- CoCu4 (space group C2/m), (100) surface, 3.6 Å film: GGA-PBEsol electron work function 4.85 eV
- SrCo₂As₂(101) (space group I4/mmm, tetragonal), t_film = 11.3 Å: GGA-PBE electron work function 4.23 eV
- pyrite-type nickel diarsenide(001), t_film = 5.8 Å: r²SCAN electron work function 4.90 eV
- delta-WN (space group P-6m2), (11-20) surface, 4.3 Å film: GGA-PBE electron work function 4.09 eV [lab value: WN (phase not stated): work function = 5 eV]
- MnP-type tungsten phosphide(100) (space group Pnma, orthorhombic), t_film = 8.5 Å: GGA-PBEsol electron work function 5.00 eV
- PdSi (palladium monosilicide) (space group P2₁3, cubic), (001) face, t_film = 9.8 Å: r²SCAN electron work function 4.65 eV
- YVRu₂(110) (space group P4/mmm, tetragonal), t_film = 8.7 Å: GGA-PBEsol electron work function 3.70 eV
- Zr₄CP₄(100) (space group I4/mmm, tetragonal), t_film = 9.2 Å: GGA-PBEsol electron work function 4.44 eV
- TaCu(112̄0) (space group R3̄m, rhombohedral), t_film = 9.7 Å: GGA-PBEsol electron work function 3.85 eV
- NbO (niobium monoxide), (110) surface slab, thickness ~8 Å, Ru replacing the outermost Nb atoms: GGA-PBEsol electron work function 4.95 eV
- Nb2CN (space group P3m1), (11-20) surface, 6.5 Å film: GGA-PBE electron work function 3.78 eV
- Th2S3-type titanium(III) oxide(001), t_film = 4.1 Å: GGA-PBE (remark: doubtful) electron work function 3.74 eV [lab value: Ti2O3 (R-3c): work function = 3.9 eV (single crystal, (10-12) face, UHV cleaved)]
- HfZr₂N₃(010) (space group Pmmn, orthorhombic), t_film = 4.6 Å: GGA-PBE electron work function 2.68 eV
- L12 TaCo₃(111) (space group Pm3̄m, cubic), t_film = 4.1 Å: WC electron work function 4.85 eV
- ThSb₂ (thorium diantimonide), (100) surface slab, thickness ~9 Å, P replacing the outermost Sb atoms: GGA-PBEsol electron work function 4.49 eV
- orthorhombic nickel germanide(100), t_film = 7.9 Å: r²SCAN electron work function 4.75 eV
- IrCu(112̄0) (space group P6̄m2, hexagonal), t_film = 8.0 Å: GGA-PBEsol electron work function 4.70 eV
- diyttrium carbide electride(112̄0), t_film = 5.4 Å: r²SCAN electron work function 2.97 eV [lab value: Y2C (R-3m): work function = 2.9 eV (polycrystal, photoelectron spectroscopy)]
- SnSi₃CGe₃(010) (space group Cm, monoclinic), t_film = 9.6 Å: GGA-PBE electron work function 4.62 eV
- PtSSe, P(S) defect in a sheet, 1 out of 12: GGA-PBEsol (remark: doubtful) electron work function 5.70 eV
- BaCuRuAs₂(100) (space group I4̄m2, tetragonal), t_film = 6.2 Å: r2SCAN+rVV10 electron work function 3.25 eV
- NbC (space group F-43m), (110) surface, 5.1 Å film: GGA-PBE electron work function 3.91 eV [lab value: NbC (Fm-3m): work function = 3.8 eV]
- Li₃Mg₂, (110) surface slab, with a thickness of about 9 Å: GGA-PBEsol electron work function 3.26 eV
- B2 PtAl(110) (space group Pm3̄m, cubic), t_film = 19.7 Å: optB88-vdW electron work function 4.97 eV
- marcasite-type iron diselenide(100), t_film = 16.5 Å: WC electron work function 4.59 eV
- WC-type niobium nitride(112̄0), t_film = 8.8 Å: GGA-PBEsol electron work function 4.14 eV [lab value: NbN (phase not stated): work function = 3.92 eV]
- Fe3Ge (space group Pm-3m), (111) surface, 4.2 Å film: r²SCAN electron work function 4.64 eV
- HfZrCN(110) (space group P4/mmm, tetragonal), t_film = 4.6 Å: GGA-PBEsol electron work function 2.64 eV
- AlCu (space group R-3m), (11-20) surface, 9.6 Å film: GGA-PBE electron work function 4.30 eV
- NiCuAl(010) (space group Cm, monoclinic), t_film = 4.1 Å: r²SCAN electron work function 4.37 eV
- MoReS₄ (space group Pm, monoclinic), nanosheet, 3 layers thick: r2SCAN+SOC electron work function 4.61 eV
- alpha-zirconium(112̄0) (space group P6₃/mmc, hexagonal), t_film = 9.7 Å: r²SCAN electron work function 3.07 eV [lab value: Zr (P63/mmc): work function = 4 eV]